We ran PET-OMAD-S (machine-learned potential) on CaN2Si (space group I-42d, #122) and found that its lowest optical phonon frequency at Γ (imaginary shown as negative) is 160.1 1/cm.
When rock-salt ScSe (space group Fm-3m, #225) (-2% (001) biaxial strain) is calculated with r²SCAN, the mean atomic volume is 20 Å³/atom. As measured, unstrained ScSe (Fm-3m) has a volume of 20.09 Å³/atom (diffraction).
When Pt3Ta (space group Pm-3m, #221) is calculated with r²SCAN, the mean density of states in a window of roughly ±0.2 eV centred on EF is 1.218 states/eV per atom and the mean magnitude of the group velocity on the Fermi surface is 2.633 10⁵ m/s.
We ran GGA-PBEsol on MgAl2O4 spinel (space group Fd-3m) (+1.6% uniaxial strain along [110], other dimensions held) and found that its strain energy is 2.396 meV atom⁻¹ and its axial stress under uniaxial loading (tensile positive) is 5.435 GPa.
When RhLi2Ga (space group P4/mmm) is calculated with GGA-PBEsol (remark: doubtful: the cell is unstable against strain in DFT), the elastic modulus C11 is 125.2 GPa, the elastic modulus C12 is 143.4 GPa, the elastic modulus C13 is 42.29 GPa, the elastic modulus C33 is 101.0 GPa and the elastic modulus C44 is 41.60 GPa.
When Bi2In2O3S3 (space group P1, #1) is calculated with evGW0@r2SCAN, the calculated Eg is 2.2 eV.
When SV2 (space group P4/nmm, #129) is calculated with PBEsol+DMFT, the max. long-lived d moment (PM state) is 0.207 Bohr magnetons, the largest instantaneous d-shell magnetic moment is 1.861 Bohr magnetons and the ratio of the quasiparticle effective mass to the band mass is 1.283.
We ran HSE06+D3 on S2Te (space group R-3m, #166) and found that its lowest optical phonon frequency at Γ (imaginary shown as negative) is -77.70 1/cm.
When Pd3PtSr2 (space group R-3m, #166) is calculated with WC, the mean density of states in a window of roughly ±0.2 eV centred on EF is 0.533 states/eV per atom.
We ran GGA-PBEsol on ordered Mg0.5Cd0.5S0.5Se0.5 (space group P3m1, #156) (external pressure of 3 GPa) and found that its mean atomic volume is 24 Å³/atom.
We ran HSE on BiBr2I4Na2Tl (space group P1, #1) and found that its calculated smallest valence-to-conduction band gap at the same k-point is 3.138 eV.
When Bi2CaOS3 (space group Cm, #8) is calculated with WC, the calculated Eg is 1.1 eV.